{"formula": "osmium diantimonide", "sg": "#58", "xc": "r2SCAN+rVV10", "E_f [eV per atom]": -0.1, "lab value": "formation enthalpy -22.2 kJ/mol (powder, high-temperature direct synthesis calorimetry)"}
{"formula": "PrRh2IrB2", "sg": "P6/mmm", "xc": "r2SCAN+rVV10", "largest intraband plasma frequency [eV]": 7.14, "plasma frequency anisotropy ω_p,max/ω_p,mid": 2.4}
{"formula": "Sc2Ge2O7", "sg": "C2/c", "xc": "HSE06", "computed direct gap E_g^dir [eV]": 5.71}
{"formula": "CdAlSbTe", "sg": "#160", "xc": "at 0 K, r2SCAN", "largest clamped electro-optic coefficient [pm/V]": 4.02, "maximum clamped electro-optic figure of merit n³r [pm/V]": 110.8, "maximum clamped electro-optic figure of merit n³r/ε (ε along the field) [pm/V]": 9.63}